{"formula": "HfWO₄", "sg": "F222", "xc": "PBEsol", "calculated band gap [eV]": 0.00}
{"formula": "wurtzite GaSb", "sg": "P63mc", "xc": "HSE06@PBE", "calculated band gap [eV]": 0.68, "lab value": "GaSb (P63mc): band gap = 0.84 eV (nanostructure, monochromated valence EELS onset)"}
{"formula": "HfTiO4", "sg": "I-4m2", "case": "(100) surface, 5.8 Å film", "xc": "HSE03", "remark": "doubtful: the cells may differ in a second way, such as a distortion that only some of them made, so their differences needn't come from the stated change", "calculated band gap [eV]": 3.79, "lab value": "HfTiO4 (orthorhombic, Pbcn): optical gap = 3.42 eV (film, annealed, indirect allowed transition, XPS Hf:Ti 0.38:0.62, optical absorption)"}
{"formula": "GaP", "xc": "GW (G0W0 from PBE)", "calculated band gap [eV]": 2.08, "lab value": "band gap = 2.35 eV (zincblende, 0 K)"}
{"formula": "WSTe", "sg": "R3m", "case": "2D sheet, 1L nanosheet", "xc": "HSE06", "calculated band gap [eV]": 1.83}
{"formula": "zinc-blende SiGe", "sg": "F-43m", "xc": "LDA", "calculated band gap [eV]": 0.45, "lab value": "Si0.5Ge0.5 (alloy, amorphous): optical gap = 1.43 eV (film, hydrogenated a-Si,Ge:H, about 50 at.% Ge, magnetron sputtered, Tauc plot)"}
{"formula": "Lu₄S₅O", "sg": "C2", "case": "(100)-oriented surface, 4.9 Å thick film", "xc": "r2SCAN", "calculated band gap [eV]": 2.58}
{"formula": "InGaAlAs₃", "sg": "Cm", "xc": "PBEsol", "calculated band gap [eV]": 0.29}
{"formula": "HfMoO5", "sg": "Cm", "case": "(010) surface, 7.7 Å film", "xc": "HSE06@PBE", "remark": "doubtful: the cells may differ in a second way, such as a distortion that only some of them made, so their differences needn't come from the stated change", "calculated band gap [eV]": 3.85}
{"formula": "AgLiS", "sg": "Cmcm", "case": "(100)-oriented surface, 9.0 Å thick film", "xc": "HSE06@PBE", "remark": "doubtful: the step to a band edge, which was taken from another method's bands, may not hold here", "calculated band gap [eV]": 2.98}
{"formula": "Ge₂SSe", "sg": "Pmc2₁", "case": "2D sheet, 2-layer-thick film", "xc": "HSE06@PBE", "calculated band gap [eV]": 1.71, "lab value": "bulk Ge2SSe (alloy, Pnma): band gap = 1.28 eV (optical absorption)"}
{"formula": "K2Au8SnGe3", "sg": "Fmm2", "xc": "WC", "calculated band gap [eV]": 0.00}